First-principles data

Ga [Cmce, orthorhombic], uniaxially strained by +2% along [010] by DFT (LDA) (remark: without LO-TO splitting) -> ω_max(Γ) 241 cm⁻¹; vs expt.: unstrained Ga (Cmce): highest zone-centre phonon = 246 cm⁻¹ (Raman scattering)
Ag2PbP2O7 [P-1], -3% uniaxial strain along [100], other dimensions held by DFT-PBEsol (remark: doubtful) -> harmonic mean of the directional hole effective masses 7.180 m0
ZrHfCSe [R3m, rhombohedral] by DFT-PBE (remark: doubtful: the smearing may have much effect on the result) -> density of states at the Fermi level 0.269 states/eV per atom
Ag3Ca3AsP2 [P-6, hexagonal] by DFT-PBE (remark: doubtful: it includes the strain energy of another functional's geometry) -> E_form -0.77 eV per atom
CaC2-III by DFT-r2SCAN -> structural energy difference relative to the R-3m form -51.87 meV per atom
B1 AlN, ε_biax = +2% in the (111) plane by MEAM (force field) -> ΔE vs. the undeformed cell 13.94 meV per atom, average in-plane stress (σxx + σyy)/2 (tensile > 0) 12.38 GPa
TaSi3C4 [P3m1], -1.5% uniaxial strain along [11-20] by DFT-r2SCAN -> avg. transverse strain εT 0.255 %
NiO [P4_2/mmc, tetragonal], uniaxially strained by -1% along [100] by DFT-HSE06 -> calculated band-gap energy 2.27 eV; vs expt.: unstrained NiO (NaCl type, Fm-3m): band gap = 4.0 eV (approximate experimental value)
4H-SiC [P63mc], +1% uniaxial strain along [0001] by DFT-PBEsol -> volume per atom 10.4 Å³ per atom; vs expt.: unstrained SiC (R3m): volume = 10.33 Å³/atom (diffraction)
Co7Ge2Si2 [P3m1, trigonal] by DFT-r2SCAN (remark: doubtful: it includes the strain energy of another functional's geometry) -> E_form -0.07 eV per atom
MgLi2Si2O6 [R-3, rhombohedral] by DFT-PBE -> length of lattice vector a 5.067 Å, unit-cell parameter c 15.72 Å, D_calc 2.712 g/cm^3, avg. NN distance rNN 1.720 Å
low clinoenstatite MgSiO3, ε_biax = -1.6% in the (010) plane by DFT-r2SCAN -> average electron effective mass 0.44 m0